Simulation summary

* zinc molybdate (Fd-3m, no. 227): a learned potential, at 300 K with vibrations, on a structure that the potential relaxed and DFT didn't volume at 300 K with vibrations by a learned potential 13.16 Å³ per atom; vs observed: ZnMoO4 (P-1): volume 14.27 Å³/atom (diffraction)
* Cs2Rb2OBr2 (I4/mmm, no. 139): a learned potential, at 300 K with vibrations, on a structure that the potential relaxed and DFT didn't volume at 300 K with vibrations by a learned potential 38.45 Å³ per atom